Crystal & Symmetry & Case & Theory & Remark & Result & observed \\
\hline
GeBiSbS$_4$ & - & sheet, ε$_{biax}$ = +2% in plane & PBEsol & - & strain energy per atom 5.761 meV/atom; mean in-plane 2D stress (positive = tensile) 2.583 N/m & - \\
ordered Cd$_{0.5}$Hg$_{0.5}$S & No. 160 & - & PBEsol & without LO-TO splitting & highest optical phonon frequency at Γ 292 cm-1 & - \\
AlInPAs & No. 25 & - & MACE-MPA-0 (machine-learned potential) & - & lowest zone-centre optic mode frequency (negative when imaginary) 84.90 cm-1 & - \\
barium zirconium titanium oxide Ba$_2$ZrTiO$_6$ & No. 99 & - & HSE06 & - & calculated smallest valence-to-conduction band gap at the same k-point 3.958 eV & - \\
NbSe$_2$F & No. 38 & - & PBEsol & - & average volume per atom 26.6 Å3/atom & - \\
B11 TiAg & P4/nmm & - & WC & doubtful & mean carrier speed at the Fermi energy 3.473 10⁵ m/s & - \\
gallium aluminum indium phosphide Ga$_6$AlInP$_8$ & No. 6 & -1.6% strain applied along the [010] axis & PBE+D3(BJ) & - & directional harmonic mean hole mass ⟨1/m$_h$*⟩⁻¹ 0.226 m0 & - \\
Os-Fe-Sn compound Os$_2$FeSn & No. 225 & - & PBEsol & without LO-TO splitting & highest optical phonon frequency at Γ 216 cm-1 & - \\
CuSiP2 & I-42d & +1.2% biaxial strain in the (001) plane & PET-OMat-S (machine-learned potential) & - & strain energy per atom 1.501 meV/atom; average in-plane normal stress (+ tensile, − compressive) 1.103 GPa & - \\
LuYSi$_2$O$_7$ & No. 5 & external pressure of 4.5 GPa & PBEsol & - & static dielectric constant κ 9.0 & - \\
thulium europium gold boride TmEuAu$_8$B$_2$ & No. 191 & - & PBE+U & - & E$_{form}$ -0.14 eV/atom & - \\
wurtzite aluminium antimonide & - & (11-20)-plane biaxial strain: +1% & GLLB-SC & - & calculated E$_g$ 1.78 eV & unstrained AlSb (F-43m): band gap = 1.62 eV (300 K) \\
ZrPt2NiGe4 & Pm & +2% uniaxial strain along [010], other dimensions held & PBE & - & electronic DOS in a window of about ±0.2 eV centered on the Fermi energy 0.513 states/eV per atom; strain energy per atom 3.168 meV/atom; σ$_{uniaxial}$ (tensile > 0) 2.857 GPa & - \\
Ba-Ti-Pt compound BaTiPt$_4$ & No. 216 & - & PET-OMat-S (machine-learned potential) & - & lowest zone-centre optic mode frequency (negative when imaginary) -82.02 cm-1 & - \\
bismuth trioxide & No. 227 & (111)-plane biaxial strain: -0.5% & rev-vdW-DF2 & - & strain energy per atom 0.375 meV/atom; average in-plane normal stress (+ tensile, − compressive) -0.400 GPa & - \\
tantalum tungsten molybdenum sulfide TaW$_2$MoS$_8$ & No. 25 & - & optB88-vdW & - & average volume per atom 18.7 Å3/atom & - \\
cadmium(II) telluride & - & (110)-plane biaxial strain: +1% & PBEsol & - & average volume per atom 34.6 Å3/atom & unstrained CdTe (F-43m): volume = 34.01 Å³/atom (diffraction) \\
HfCSi & No. 43 & external pressure of 1.5 GPa & optB88-vdW & - & average volume per atom 13.8 Å3/atom & - \\
RuFeS4 & P2/m & - & PBEsol & - & average volume per atom 14.0 Å3/atom & - \\
zirconium orthosilicate & No. 14 & same cell size and shape as GeSiO$_4$ & PBEsol & - & calculated E$_g$ 3.13 eV & unstrained ZrSiO4 (body-centred tetragonal, I41/amd): band gap = 6.5 eV (approximate) \\
rock-salt silver(I) chloride & No. 225 & +3% shear deformation between [001] and [110] & PBEsol & without LO-TO splitting & highest optical phonon frequency at Γ 122 cm-1 & unstrained AgCl (Fm-3m): highest zone-centre phonon = 105 cm⁻¹ (290 K, far-infrared reflection) \\
hexagonal zinc telluride & No. 186 & - & GW (G₀W₀@PBE) & - & calculated E$_g$ 2.28 eV & ZnTe (P63mc): band gap = 2.3 eV (nanostructure, micro-photoluminescence of single nanowires at room temperature) \\
cadmium tin selenide CdSn$_5$Se$_6$ & No. 35 & - & r2SCAN+rVV10 & - & electronic DOS in a window of about ±0.4 eV centered on the Fermi energy 0.127 states/eV per atom & - \\
ScYSi$_2$O$_7$ & No. 5 & (001)-plane biaxial strain: +1.2% & r2SCAN & - & a-axis lattice constant 6.797 Å; b 8.783 Å; unit-cell parameter c 4.631 Å; theoretical density 3.710 g cm⁻³; mean nearest-neighbour distance 1.728 Å; shortest Sc–neighbor distance in the first coordination shell 2.124 Å & - \\
half-Heusler zirconium nickel stannide & No. 216 & (001)-plane biaxial strain: -2% & GW (G₀W₀@PBE) & - & calculated E$_g$ 0.98 eV & unstrained ZrNiSn (half-Heusler, F-43m): band gap = 0.45 eV (single crystal, optical reflectivity with Kramers-Kronig analysis) \\
indium scandium aluminum nitride InScAlN$_3$ & No. 156 & - & PET-MAD-S 1.6 (machine-learned potential) & without LO-TO splitting & highest optical phonon frequency at Γ 791 cm-1 & - \\
tetragonal hafnium dioxide & - & (001)-plane biaxial strain: -1.2% & PBEsol & - & strain energy per atom 6.454 meV/atom; average in-plane normal stress (+ tensile, − compressive) -7.708 GPa & - \\
Al-Cu compound Al$_2$Cu & No. 164 & (0001)-plane biaxial strain: -2% & LDA & - & calculated E$_g$ 0.00 eV & unstrained Al2Cu (Al2Cu type, I4/mcm): band gap = 0 eV (a metal, no gap) \\
HfRh3 & Pm-3m & -3.6% biaxial strain in the (001) plane & AM05 & - & electronic DOS in a window of about ±0.2 eV centered on the Fermi energy 0.856 states/eV per atom; mean carrier speed at the Fermi energy 4.548 10⁵ m/s; strain energy per atom 48.16 meV/atom; average in-plane normal stress (+ tensile, − compressive) -15.34 GPa & - \\
zirconium(IV) sulfide & No. 137 & - & PBEsol & doubtful: it includes the strain energy of another functional's geometry & E$_{form}$ -1.42 eV/atom & ZrS2 (P-3m1): formation enthalpy = -135.3 kcal/mol (298 K) \\
AuSbSn$_2$ & No. 164 & - & PBE & - & theoretical density 8.467 g cm⁻³; mean nearest-neighbour distance 2.958 Å; a-axis lattice constant 4.399 Å & - \\
manganese titanium chloride MnTiCl$_6$ & - & sheet, ε$_{biax}$ = +1.2% in plane & PBEsol & - & calculated E$_g$ 0.61 eV & - \\